We ran WC on Cu1 O1 Sb1 Se1 in R3m, No. 160 and found that its volume is 19 Å³/atom. We ran PET-OMAD-S (machine-learned potential) on Mo1 N2 W1 in P-3m1, No. 164 (ε<sub>biax</sub> = +2% in the (11-20) plane) and found that its volume is 10 Å³/atom. We ran PET-OMat-S (machine-learned potential) on C2 Si2 Sn1 Zr1 in P3m1, No. 156 and found that its volume is 16 Å³/atom. When Ba2 O6 Te1 Zn1 in Fm-3m, No. 225 is calculated with r2SCAN, the volume is 14 Å³/atom. We ran PET-OMAD-S (machine-learned potential) on Ge1 S3 Sn2 in P-3m1, No. 164 and found that its volume is 22 Å³/atom. When Pb1 Se1 Sn1 Te1 in P4/mmm, No. 123 (ε<sub>biax</sub> = -1% in the (001) plane) is calculated with PBE, the volume is 31 Å³/atom. When Al1 Ga1 N2 in P2/m, No. 10 is calculated with PET-OMat-S (machine-learned potential), the volume is 12 Å³/atom. We ran PBE on B2 ScAg in Pm-3m, No. 221 and found that its volume is 20 Å³/atom. When it is measured, the volume is 19.86 Å³/atom (diffraction).